Computed values

Formula  Space group  Theory  Remark  Highest zone-center phonon [cm⁻¹]  measured
Li2MnO2  P-3m1  r²SCAN+U  without LO-TO splitting  587  -
CrIr3  Pm-3m, #221  r2SCAN  without LO-TO splitting  195  -
post-aragonite barium carbonate  -  r2SCAN  without LO-TO splitting  1449  BaCO3 (Pnma): highest zone-centre phonon 1520 cm⁻¹ (unpolarised Raman)
KIO3  R3  r2SCAN  has imaginary modes; without LO-TO splitting  797  -
K5Na(S2O6)2Cl2  P4/mnc, #128  r2SCAN  has imaginary modes; without LO-TO splitting  1275  -
Li2SiO3 (lithium metasilicate)  Cmc21, #36  r2SCAN  without LO-TO splitting  1035  -
CuCoFeF6  P42nm  r²SCAN+U  without LO-TO splitting  503  -
AgAuTeS3  P21/m  r2SCAN  without LO-TO splitting  338  -
Rb3Ti2Cl9  Cmc21, #36  r²SCAN+U+rVV10  has imaginary modes; without LO-TO splitting  381  -
Am4OBr6  P63mc, #186  r²SCAN+rVV10  without LO-TO splitting  346  -
orthorhombic CsAgCl2  -  r²SCAN+rVV10  without LO-TO splitting  220  -
Ag2PO4  I4/mmm  r2SCAN  without LO-TO splitting  998  -
Sr2NbWN5  Cmc21, #36  r2SCAN  without LO-TO splitting  948  -
Sr2MoO5  C2/m  r2SCAN  without LO-TO splitting  917  -
double perovskite Ca2TiSiO6  -  r2SCAN  has imaginary modes; without LO-TO splitting  911  -
Cu3Ag  P4/nmm, #129  r2SCAN  without LO-TO splitting  244  -
Gd3FeAlS7  P63, #173  r2SCAN  without LO-TO splitting  481  -
In2ZrF11  Ibam, #72  r2SCAN  has imaginary modes; without LO-TO splitting  621  -
strontium ye'elimite (Sr4Al6O12(SO4))  I-43m, #217  r2SCAN  has imaginary modes; without LO-TO splitting  1124  -
TeSe2  C2, #5  r²SCAN+rVV10  without LO-TO splitting  194  -
LaCdSbO  P4/nmm, #129  r2SCAN  without LO-TO splitting  367  -
As2TeSe2  R3m  r²SCAN+rVV10  without LO-TO splitting  236  -
SrAg2SnSe2S2  C2, #5  r²SCAN+rVV10  without LO-TO splitting  348  -
Ag3InF8  P1, #1  PBEsol+U  without LO-TO splitting  478  -